crystal & space group & system & experimental value & theory & remark & result \\
\hline
NbCu$_3$ & No. 221 & - & - & PBEsol+DMFT & - & largest lasting moment of a d shell in the paramagnet 0.992 μB; largest instantaneous moment of a d shell 2.036 μB; mass enhancement of the quasiparticles 1.469 \\
MgAg2SnSe4 & I-42m & - & - & PET-OMAD-S (machine-learned potential) & - & volume 26.7 Å³ per atom \\
zinc(II) selenide (ZnSe) & - & [110]–[001] shear strain: +1.8% & - & vdW-DF3-opt1 & - & energy relative to the unstrained cell 0.908 meV/atom; shear stress 0.703 GPa \\
ReMoB$_2$ & No. 38 & - & - & DFT-PBEsol & without LO-TO splitting & top optical phonon 712 cm⁻¹ \\
bismuth-I & - & - & volume = 35.39 Å³/atom (diffraction) & DFT-r2SCAN & - & volume 36.8 Å³ per atom \\
zinc gallium selenide (ZnGa$_2$Se$_4$) & No. 111 & at the lattice parameters of ZnIn$_2$Se$_4$ & unstrained ZnGa2Se4 (defective stannite, I-42m): band gap = 2.44 eV (single crystal, 0 K, temperature-dependent optical absorption) & PBEsol+D3(BJ) & - & theoretical smallest direct gap 0.607 eV \\
Pb$_3$MgSe$_4$ & No. 166 & - & - & SOGGA11 & - & volume 26.5 Å³ per atom \\
α-lithia & - & [001]–[110] shear strain: +2.25% & unstrained Li2O (Fm-3m): optical gap = 6.6 eV (optical absorption) & DFT-r2SCAN & - & theoretical band gap 5.74 eV \\
Cd3SnSe4 & I-42m & - & - & MACE-MPA-0 (machine-learned potential) & - & lowest optical phonon at the zone centre (negative if imaginary) 27.12 cm⁻¹ \\
Zr$_3$RhSi$_3$Ge$_2$ & No. 189 & - & - & PET-MAD-S 1.6 (machine-learned potential) & - & volume 16.7 Å³ per atom \\
NiPtCu$_8$ & No. 83 & biaxial ε$_∥$ = -0.8%, (001) plane & - & DFT-r2SCAN & - & volume 11.7 Å³ per atom \\
Ni$_4$AgSb & No. 12 & - & - & DFT-PBEsol & - & elastic Debye temperature 306.4 K \\